First-principles data

When TiCoIrSn in I-4m2 is calculated with PBEsol, the elastic constant C44 is 82.54 GPa, the Poisson's ratio (Hill average) is 0.334, the longitudinal speed of sound in a polycrystal is 5.181 km/s, the transverse speed of sound in a polycrystal is 2.589 km/s and the elastic Debye temperature is 354.1 K.

We ran HSE06 on Cd8 S3 Se1 Te4 in P3m1, trigonal and found that its calculated smallest direct gap is 0.926 eV.

When As3 B4 N1 in Pmm2, orthorhombic is calculated with GFN1-xTB (tight binding), the volume is 11 Å³/atom.

When Al1 Co1 Ru1 Ta1 in P4mm, tetragonal is calculated with PBEsol, the energy of formation is -0.5 eV/atom.

When Cd1 In2 O6 Sn1 in R3, rhombohedral (-1.5% axial strain in the [1-100] direction) is calculated with RS-DDH, the calculated smallest direct gap is 3.113 eV.

When aluminum tantalate in P2/c, monoclinic is calculated with PBEsol, the lowest optical phonon at the zone centre (negative if imaginary) is 119.8 cm⁻¹, the mean electronic relative permittivity is 4.616 and the long-wavelength refractive index (mean over directions) is 2.149.

When Be1 Na1 P1 in P-6m2, hexagonal is calculated with r2SCAN, the lattice constant a is 3.665 Å, the lattice constant c is 4.461 Å, the density is 2.015 g/cm³ and the mean distance to the nearest neighbour is 2.435 Å.

We ran r2SCAN on HfV2O4 in I41/amd and found that its largest spin moment on one atom is 2.141 μB.

We ran GFN1-xTB (tight binding) on Al4 As3 N1 in Amm2, orthorhombic (remark: doubtful: it relaxed to a cell whose proportions differ from the given one's by over 8%; without LO-TO splitting) and found that its top optical phonon is 469 cm-1.

When Hf4 In1 Nb4 Sn1 in Cmmm, orthorhombic is calculated with mBEEF (remark: doubtful: it includes the strain energy of another functional's geometry), the energy of formation is -0.2 eV/atom.

We ran PBEsol on rhombohedral LaGaO3 in R-3c and found that its volume is 12 Å³/atom. As measured, it has a volume of 11.91 Å³/atom (diffraction).

When tetragonal PbTiO3 in P4mm (-0.75% uniaxial strain along [110]) is calculated with TASK, the calculated band gap is 2.6 eV.

We ran LDA on Ti2Pd2GeSi in R3m and found that its hole mass (harmonic mean over directions) is 0.888 m_e.

When As1 Ca4 Cl1 S1 Se1 in I-4m2, tetragonal (-0.5% axial strain in the [100] direction) is calculated with PBEsol, the calculated smallest direct gap is 1.252 eV.

When B1 H1 S1 in P2_1/m, monoclinic (same cell size and shape as BSF) is calculated with r²SCAN+D3(BJ) (remark: without LO-TO splitting), the top optical phonon is 2628 cm-1.

When Cd1 Y1 Zn1 Zr1 in I4/mmm, tetragonal is calculated with r2SCAN, the volume is 22 Å³/atom.

When Br1 Cl2 I1 in Cm, monoclinic is calculated with PET-OMat-S+D3(BJ) (machine-learned potential) (remark: doubtful: this method may have relaxed the cell to another structure than the given one), the highest zone-centre vibration of the computed cell is 290.2 cm⁻¹.

When MgCrTeO6 in P312 is calculated with mBEEF, the net moment is 0.2 μB/atom.

When Ge3 Y1 in Pm-3m, cubic is calculated with PET-OMAD-S (machine-learned potential), the shear modulus (Hill average) is 32.17 GPa, the Young's modulus (Hill average) is 85.08 GPa, the elastic constant C11 is 105.7 GPa, the elastic constant C12 is 66.90 GPa, the elastic constant C44 is 45.17 GPa and the Poisson's ratio (Hill average) is 0.322.

When Pd1 Pt6 Ti1 in P4/mmm, tetragonal is calculated with PBEsol, the density of states within about 0.2 eV of the Fermi level is 0.912 states/eV per atom.

We ran HSE06 on Hg1 Mg1 S4 Zn2 in R3m, rhombohedral (under biaxial strain of -2.4% in the (0001) plane) and found that its lowest optical phonon at the zone centre (negative if imaginary) is 33.21 cm⁻¹.

We ran TM on Ca3 Mg1 Te4 in Pm-3m, cubic and found that its volume is 30 Å³/atom.

We ran HISS+SOC on Ba2 N1 Sb1 Sr1 in P4/mmm, tetragonal and found that its volume is 31 Å³/atom.

We ran HSE06 on ordered In0.5Al0.5S in C2/c, monoclinic (same cell size and shape as InAlSe2) and found that its calculated band gap is 1.3 eV.

We ran PET-OMAD-S (machine-learned potential) on MgPb3S2Se2 in Pmm2 and found that its bulk modulus is 54 GPa.

We ran r2SCAN on Ba1 Bi2 Ca1 Zn1 in Cmc2_1, orthorhombic ((001) in-plane biaxial strain of +1.5%, no out-of-plane cell relaxation) (remark: without LO-TO splitting) and found that its top optical phonon is 210 cm-1.

When BaZrN2 in I-42d is calculated with DSH, the calculated band gap is 3.4 eV. When BaZrN2 (P4/nmm) is measured, the band gap is 1.97 eV (polycrystal, optical absorption edge).

When NbPtAl2 in P4/mmm is calculated with r2SCAN (remark: without LO-TO splitting), the top optical phonon is 342 cm-1.

When N1 S1 Zr2 in P6_3/mmc, hexagonal is calculated with PBEsol, the elastic constant C33 is 320.8 GPa, the elastic constant C44 is 143.2 GPa, the Poisson's ratio (Hill average) is 0.256, the longitudinal speed of sound in a polycrystal is 7.151 km/s, the transverse speed of sound in a polycrystal is 4.097 km/s and the elastic Debye temperature is 555.2 K.

We ran r²SCAN+rVV10 on Cr1 Cu1 Te4 in P2/m, monoclinic (under biaxial strain of -3% in the (100) plane) and found that its volume is 25 Å³/atom.

We ran MS-B86bl on Ba1 Pd2 Sr1 Zn2 in P-3m1, trigonal and found that its volume is 26 Å³/atom.

When InGe2NbO8 in I-4m2 is calculated with PBEsol, the elastic constant C33 is 431.0 GPa, the elastic constant C44 is 71.22 GPa, the Poisson's ratio (Hill average) is 0.332, the longitudinal speed of sound in a polycrystal is 7.273 km/s, the transverse speed of sound in a polycrystal is 3.647 km/s and the elastic Debye temperature is 540.5 K.